| Formula | Space group | System | Theory | Remark | Result | expt. |
|---|---|---|---|---|---|---|
| Bi2InSbTe6 | - | sheet | r2SCAN | doubtful | ionization potential 5.5 eV | - |
| rutile titanium dioxide | P42/mnm | - | r2SCAN | - | density 4.230 g/cm³; mean distance to the nearest neighbour 1.952 Å; lattice constant a 4.602 Å; lattice constant c 2.961 Å; shortest distance from Ti to another atom 1.952 Å | density 4.23 g/cm³ (rutile, from specific gravity), a = 4.59, c = 2.96 Å (powder, X-ray diffraction) |
| CoCu | P3m1 | +1% biaxial strain in the (0001) plane, other dimensions held | AM05 | - | net moment 0.8 μB per atom | - |
| W3MoS8 | P-6m2 | - | PBE+D3(BJ) | - | lattice constant a 3.153 Å; lattice constant c 24.26 Å; density 7.188 g/cm³; mean distance to the nearest neighbour 2.405 Å; shortest distance from S to its first shell of neighbours 2.400 Å; longest distance from S to its first shell of neighbours 2.407 Å | - |
| KLi4NbO5 | P-1 | +3% biaxial strain in the (001) plane | PBEsol | - | lattice constant a 5.935 Å; lattice constant b 6.068 Å; lattice constant c 8.061 Å; density 3.209 g/cm³; mean distance to the nearest neighbour 2.007 Å; shortest distance from Li to its first shell of neighbours 1.937 Å | KLi4NbO5 (P-1): a = 8.169, b = 5.922, c = 5.897 Å (single crystal, X-ray diffraction, on the paper's own axes) |
| CuGeSeTe | P4/mmm | - | PET-OMat-S (machine-learned potential) | - | energy of formation 0.0 eV per atom | - |
| PdAuSn8 | C222 | - | PBEsol | - | density 8.608 g/cm³; mean distance to the nearest neighbour 2.794 Å | - |
| calcium fluoride | Fm-3m | - | r²SCAN+D3(BJ) | doubtful | lowest optical phonon at the zone centre (negative if imaginary) 280.7 cm⁻¹ | - |
| Sn3P4 | P63/m | - | PET-OMAD-S (machine-learned potential) | - | bulk modulus 38 GPa | - |
| 2H-copper gallium oxide | P63/mmc | under biaxial strain of +0.8% in the (0001) plane | HSE06+D3(BJ) | - | computed band gap 2.2 eV | unstrained CuGaO2 (delafossite): optical gap 3.6 eV (direct absorption edge) |
| Mg4SnSiO8 | F-43m | - | r2SCAN | - | volume 10 Å³ per atom | - |
| sodium niobate | R3c | ε_[0001] = +1.5%, uniaxial | HSE06@PBE | - | computed smallest direct gap 4.774 eV | unstrained NaNbO3 (Pbcm): smallest direct gap 4.45 eV (295 K, spectroscopic ellipsometry) |
| Cd2Pb3Se2Te3 | Cm | - | r2SCAN | - | mean electron mass 0.66 electron masses | - |
| W3Al5 | Pmmm | - | r2SCAN | - | volume 15 Å³ per atom | - |
| Ta2Nb2VMoN6 | P-6 | +3% uniaxial strain along [0001] | PBEsol | - | energy relative to the unstrained cell 15.55 meV/atom; uniaxial stress, positive in tension 15.19 GPa | - |
| ordered Zr0.5Hf0.5O2 | I-4m2 | - | PBE | - | lowest optical phonon at the zone centre (negative if imaginary) 127.1 cm⁻¹; mean electronic relative permittivity 4.258; long-wavelength refractive index (mean over directions) 2.063; birefringence (extraordinary less ordinary index) -0.032 | - |
| Ga3Sn | Cm | - | MACE-MPA-0 (machine-learned potential) | - | shear modulus (Hill average) 12.22 GPa; Young's modulus (Hill average) 33.45 GPa | - |
| thiospinel CuIr2S4 | Fd-3m | - | PET-OMat-S (machine-learned potential) | - | volume 17 Å³ per atom | volume 17.05 Å³/atom (295 K, diffraction) |
| tungsten disulfide | - | sheet, -0.75% in-plane biaxial strain | GFN1-xTB (tight binding) | without LO-TO splitting | top optical phonon 455 cm⁻¹ | - |
| SnSi2CGe2 | P3m1 | ε_biax = +2% in the (0001) plane, all other strains zero | LDA | - | energy relative to the unstrained cell 10.94 meV/atom; mean in-plane stress, positive in tension 4.475 GPa | - |
| Sc2Os3Co2C4 | Pbam | - | PBE | - | energy of formation 0.2 eV per atom | - |
| ordered Sn0.25Si0.75O2 | Cmmm | - | HSE06@PBE | - | computed band gap 5.4 eV | - |
| Ga2Al3P2As3 | R3m | - | PBEsol | - | energy of formation -0.4 eV per atom | - |
| CdHgZnS3 | P3m1 | - | MACE-MPA-0 (machine-learned potential) | - | elastic constant C44 15.34 GPa; Poisson's ratio (Hill average) 0.348; longitudinal speed of sound in a polycrystal 3.814 km/s; transverse speed of sound in a polycrystal 1.840 km/s; elastic Debye temperature 212.1 K | - |